Simulation summary

Task: estimate the transition-state theory on rev-vdW-DF2//r2SCAN+rVV10 result for the reaction [C5H4N]* + Ru(EtCp)2 → EtCp* + [C5H4N]Ru(EtCp)* (Ru(EtCp)2 = bis(ethylcyclopentadienyl)ruthenium) at a full inhibitor layer of pyridine (bound by pyridine → C5H4N* + ½ H2; 4.7 per nm²) on clean tungsten (110) surface (1.48 nm² cell, gas at 10 Pa) (remark: not checked against measurements; from a constrained structure, not a true saddle; with estimated vibrations).
Answer: lg(k/s⁻¹) for the reaction starting from the adsorbed state, 250 °C -42.6

Q: What does ωB97M-V//ωB97X-D3(BJ) give for the gas-phase dissociative electron attachment e⁻ + Ni(EtCp)H → NiH⁻ + EtCp (remark: not checked against measurements; a ground state's spin is unsure)?
A: The thermochemical threshold E$_{th}$(0 K) is 2.32 eV.

Q: What does hybrid DFT (HSE06) give for an interstitial H atom in wurtzite beryllium oxide in P6$_3$mc (charge +1) (remark: its small supercell probably lowers the symmetry; rough, as an atom is too loosely held to be harmonic)?
A: The smallest eigenvalue of the on-site force-constant matrix of H is 1.3 eV/Å², the on-site force constant of H along the intermediate principal axis is 1.3 eV/Å² and the on-site force constant of H along the stiffest direction is 56.0 eV/Å².

Q: What does LAK on r2SCAN geometries give for an O atom (bonded to 2 Ga and 1 Zn; 3.43 Å from the defect) at interstitial H (charge +1; as a hydroxyl; nearest metals Ga at 2.5 Å, Zn at 2.5 Å, Zn at 2.7 Å, Ga at 2.7 Å and Ga at 2.8 Å) in amorphous InGaZnO4 (remark: such values missed their lab check; a learned potential made the glass; includes a lasting rearrangement of the glass)?
A: The ¹⁷O quadrupolar coupling constant C_Q is 4.75 MHz.

Task: estimate the ωB97M-V//r2SCAN+rVV10 result for the reaction Zn(OCH3)* + Cl* → Zn vacancy + ZnCl(OCH3)(g) at a top Zn atom (originally bonded to 4 Cl) on δ-ZnCl2(100) (1.82 nm² cell) (remark: not checked against measurements).
Answer: desorption energy (E$_{des}$) of the etch product 3.02 eV

Task: estimate the HSE06-D3(BJ)//r2SCAN+rVV10 result for MoO2Cl2 adsorbed on a full inhibitor layer of benzenethiol (bound by PhSH + OH* → C6H5S* + H2O; 2.7 per nm²), less one molecule per cell, on amorphous Al2O3 with 7.2 OH per nm² (1.11 nm² cell) (remark: not checked against measurements; one patch of a glass that a learned potential made; the slab has a lower form).
Answer: energy of molecular adsorption, with negative values meaning bound -1.43 eV

Q: What does transition-state theory on rev-vdW-DF2//r2SCAN+rVV10 give for (cyclopentadienyl)tris(dimethylamido)hafnium adsorbed on a full inhibitor layer of pyridine (bound by pyridine → pyridine*; 2.5 per nm²), less one molecule per cell, on clean ruthenium (0001) surface (1.57 nm² cell, gas at 10 Pa) (remark: not checked against measurements; with estimated vibrations)?
A: The log10 θ$_{mol}$,eq (fractional, non-reactive) at 250 °C is -2.8.

Task: estimate the r2SCAN+rVV10 result for Gd,Si-codoped polar orthorhombic (Pca2_1) Hf$_{0.5}$Zr$_{0.5}$O$_2$ with Gd on 12.5% and Si on 6.25% of the cation sites and compensating vacancies on 3.12% of the O sites (stress-free, one quasi-random Hf13Zr13Gd4Si2O62 cell, uniform polarization reversal with oxygen crossing the cation planes, through Pbcm) (remark: a more distorted form of the stress-free polar phase is lower).
Answer: mean anion travel with respect to the cation sublattice 0.786 angstrom and mean effective charge of an anion over its switching displacement -2.00 e

Q: What does r2SCAN+rVV10 give for polar orthorhombic (Pca21) Hf0.5Zr0.5O2 with Sm on 12.5% of the cation sites and compensating vacancies on 3.12% of the O sites (stress-free, one quasi-random Hf14Zr14Sm4O62 cell) (remark: not checked against measurements; the polar phase is strongly distorted)?
A: The lattice constant a is 5.229 angstrom, the lattice constant b is 5.110 angstrom and the lattice parameter c is 5.145 angstrom.

In experiments on Ni2CaSi2 (I4/mmm), a = 3.987, c = 9.672 Å (diffraction).
Task: estimate the DFT (r2SCAN) result for Ni$_2$CaSi$_2$ in I4/mmm.
Answer: a 3.9611 angstrom and c 9.6457 angstrom

Q: What does PBEsol ΔSCF on r2SCAN+rVV10 geometries give for a surface O atom (bonded to H and Si, and to Zr of the adsorbate; donating an H bond to N; level with the adsorbate-free surface's top heavy atom) beside intact adsorbed Zr(NMe2)4 on Si(100)-(2×1), with one OH and one H on each dimer, and every OH on the same side of the row (coverage 0.85 per nm²) (remark: its lab check passed, but had no case like this; at best metastable, as a reacted form is lower)?
A: The O 1s BE (vs. E$_{vac}$ of the adsorbate-free surface, one-point calibration to experiment) is 536.37 eV.

Q: What does DFT (r2SCAN) give for the substitutional Al-S pair (both on Cu sites) in copper in Fm$\bar{3}$m (108-site supercell, 3.72 Å apart, on lattice sites 3.57 Å apart, sharing 4 host neighbours)?
A: The relaxation volume difference ΔΩ$_{rel}$ (pair minus sum of isolated defects) is 0.1 Å³, the largest displacement among the host lattice atoms is 0.05 angstrom, the Bader charge on Al is 1.73 e, the shortest Al-Cu interatomic distance is 2.53 angstrom, the off-center displacement of Al is 0.04 angstrom and the Bader charge on S is -0.75 e.